First-principles data

formula  symmetry  system  functional  calculated smallest direct gap [eV]  measured
zinc blende CdTe  -  -  MS2  1.020  band gap = 1.56 eV (0 K)
Sc$_2$GaN$_3$  I4/mmm  -4.5% uniaxial strain along [001], other dimensions held  DFT (PBE)  0.368  -
In$_2$GaN$_3$  P$\bar{3}$m1  on the lattice of Sc2GaN3  DFT-LDA  1.479  -
BaTiF$_6$  R$\bar{3}$m  -  WC  4.636  -
B1 ZnO  -  -  HSE06 hybrid DFT  3.762  ZnO (P63mc): band gap = 3.4 eV (298 K)
zinc blende BP  F$\bar{4}$3m  at 6 GPa  DFT (PBE)  3.478  BP (F-43m): smallest direct gap = 4.25 eV (film, photo- and electroreflectance)
Li$_2$ZrN$_2$  P$\bar{3}$m1  +1.6% biaxial strain in the (0001) plane  GW (G0W0@PBEsol)  3.494  -
ScInGaN$_3$  P3m1  -  GW (G0W0@PBE)  2.574  -